Calculated properties

We ran GGA-PBE on GeSiN₂O (P2₁) (+1.5% equibiaxial strain in (100)) and found that its conduction-band effective mass is 0.41 m0. When AsGaN₂ (P3m1) is calculated with GGA-PBEsol, the cell volume per atom is 14.4 A^3/atom. When W3Re (P2/m) is calculated with EAM (force field), the polycrystalline shear modulus in the Voigt-Reuss-Hill approximation is 206.8 GPa, the Hill Young's modulus EH is 537.0 GPa, the ν_VRH is 0.298, the speed of sound (longitudinal, polycrystalline) is 5.954 km s⁻¹, the polycrystalline transverse sound velocity is 3.194 km s⁻¹ and the elastic-constant Debye temperature TD is 429.6 K. Experiment gives W0.75Re0.25 (alloy, A2 (bcc), Im-3m) a Debye temperature of 351 K (calorimetric, low-temperature limit). We ran GGA-PBEsol on In₃P₂Sb (Imm2) and found that its volumetric mass density is 5.192 g/cm³, its mean nearest-neighbour (NN) spacing is 2.587 Å, its unit cell dimension a is 4.298 Å, its lattice parameter b is 12.91 Å, its length of lattice vector c is 6.088 Å and its average distance from the P site to its 4 nearest neighbors is 2.565 Å. We ran SevenNet-0+D3(BJ) (machine-learned potential) on ordered CuIn₀.₅Al₀.₅O₂ (P3̄m1) (biaxially strained by +1.6% in the (0001) plane, cell otherwise fixed) and found that its strain energy is 4.685 meV per atom and its average in-plane normal stress (+ tensile, − compressive) is 3.853 GPa. We ran RPBE on ZrMoN2 (P-3m1) and found that its DOS within ~0.2 eV of EF is 0.332 states/eV per atom and its mean carrier speed at the Fermi energy is 3.418 10⁵ m/s. We ran GGA-PBEsol on SnCd₃S₄ (Cmmm) and found that its volumetric mass density is 5.868 g/cm³, its mean nearest-neighbour (NN) spacing is 2.715 Å, its unit cell dimension a is 7.743 Å, its lattice parameter b is 10.96 Å, its length of lattice vector c is 3.895 Å and its average distance from the Cd site to its 6 nearest neighbors is 2.726 Å. We ran r²SCAN on MnP-type NiSi (Pnma) (+2.4% axial strain along [001] at fixed cross-section) (remark: without LO-TO splitting) and found that its top zone-centre optical mode is 402 cm-1. In the lab, NiSi (Pnma) shows a highest zone-centre phonon of 398 cm⁻¹ (film, Raman scattering at room temperature). When ordered Mg₀.₂₅Zn₀.₇₅O (P3m1) (+0.8% equibiaxial strain in (0001)) is calculated with GW (G0W0@PBEsol), the calculated smallest valence-to-conduction band gap at the same k-point is 2.533 eV. In the lab, Mg0.25Zn0.75O (alloy, wurtzite, P63mc) shows a band gap of 3.8 eV (film, 300 K, optical absorption). We ran GGA-PBEsol on Cr₂MnSb₃ (P3̄m1) (-0.5% equibiaxial strain in (0001)) and found that its cell volume per atom is 19.0 A^3/atom. We ran GGA-PBEsol on Ca3Hf3Cd2C2 (P-4m2) and found that its ΔEf is -0.08 eV/atom. When Zr₃Ti₄N₇ (C2/m) (+1.6% axial strain along [001] at fixed cross-section) is calculated with PET-OMAD-S (machine-learned potential), the strain energy is 3.765 meV per atom and the uniaxial normal stress (compression negative) is 6.990 GPa. When Cd2ZnSe3 (I-4m2) is calculated with Stillinger-Weber (force field), the cell volume per atom is 25.9 A^3/atom. We ran GGA-PBE on Ba₂SnTiO₆ (P4/mmm) (-1% equibiaxial strain in (001)) and found that its unit cell dimension a is 4.078 Å, its length of lattice vector c is 8.255 Å, its volumetric mass density is 6.498 g/cm³, its mean nearest-neighbour (NN) spacing is 2.185 Å, its shortest Ba–neighbor distance in the first coordination shell is 2.855 Å and its maximum distance from Ba to its first-shell neighbors is 2.948 Å. When Pb₇S₄Se₃ (R3m) is calculated with GGA-PBEsol, the calculated smallest valence-to-conduction band gap at the same k-point is 0.174 eV. We ran GGA-PBEsol on CsTi2P2 (I4/mmm) and found that its cell volume per atom is 25.4 A^3/atom. When a 2D slab of Sb₂SeTe₂ (strained +2.25% along both in-plane axes) is calculated with LDA, the hole effective mass (harmonic mean over directions) is 0.639 m0, the strain energy is 7.995 meV per atom and the mean in-plane 2D stress (positive = tensile) is 1.825 N/m. We ran r²SCAN+rVV10 on YSc₃InN₅ (Cmmm) (remark: doubtful: it includes the strain energy of another functional's geometry) and found that its energy difference ΔE with respect to the I4mm ordered configuration is 6.094 meV per atom. When ordered WTiSi₁.₅Ge₀.₅ (Pmm2) is calculated with revPBE, the ΔEf is -0.22 eV/atom. We ran GGA-PBEsol on YSc₃Al₂N₆ (C2) (-1% equibiaxial strain in (001)) and found that its hole effective mass (harmonic mean over directions) is 0.413 m0. We ran PBE+D3(BJ) on InTaAs2Cl2 (Pm) and found that its ΔEf is -0.39 eV/atom. When Cr₃SnO₈ (C2/m) (at 3 GPa) is calculated with GGA-PBEsol, the maximum distance from Sn to its first-shell neighbors is 2.050 Å and the relative volume change is -1.272 %. When IrCo₂ (P3̄m1) is calculated with r²SCAN (remark: not the ground state), the DOS within ~0.2 eV of EF is 1.011 states/eV per atom, the mean carrier speed at the Fermi energy is 3.720 10⁵ m/s, the spin polarisation near the Fermi level is -57.70 % and the maximum local spin moment is 2.027 μB. When Sn4SiGe5 (Imm2) (+1.5% biaxial strain in the (001) plane) is calculated with LDA, the DOS within ~0.2 eV of EF is 0.060 states/eV per atom, the strain energy is 3.670 meV per atom and the average in-plane normal stress (+ tensile, − compressive) is 1.489 GPa. When calcite-type ScBO₃ (R3̄c) (+2.4% shear deformation between [0001] and [11̄00]) is calculated with GGA-PBEsol, the calculated smallest valence-to-conduction band gap at the same k-point is 4.200 eV. We ran LAK on Li3TaTe4 (Pm-3m) (remark: doubtful: it includes the strain energy of another functional's geometry) and found that its ΔEf is 0.48 eV/atom. When KSrHfBiO₆ (P4₂/mmc) is calculated with GGA-PBEsol (remark: doubtful), the hole effective mass (harmonic mean over directions) is 1.349 m0. We ran LDA on NiSb (Fm3̄m) and found that its cell volume per atom is 17.0 A^3/atom. In the lab, NiSb (P63/mmc) shows a volume of 17.28 Å³/atom (diffraction). We ran r²SCAN on ordered Hf₀.₇₅Zr₀.₂₅O₂ (P4̄2m) (biaxially strained by -2.25% in the (001) plane, cell otherwise fixed) (remark: doubtful) and found that its strain energy is 23.31 meV per atom. When LuYO₃ (P3m1) (lattice parameters set to LaYO₃ values) is calculated with GGA-PBEsol, the lowest optical-branch frequency at the BZ center (negative for an imaginary mode) is 79.65 cm-1, the mean clamped-ion dielectric constant is 4.424, the n_avg (long-wavelength limit, mean over directions) is 2.103 and the ne − no is -0.017. When ZrAg₅Sn₂ (Pmm2) is calculated with PET-OMAD-S (machine-learned potential) (remark: doubtful: it relaxed to a cell whose proportions differ from the given one's by over 8%), the cell volume per atom is 18.7 A^3/atom. We ran HSE06@PBE on LiBiO₃ (R3̄c) and found that its calculated smallest valence-to-conduction band gap at the same k-point is 1.511 eV. In the lab, LiBiO3 (Pccn) shows an optical gap of 1.8 eV (diffuse reflectance).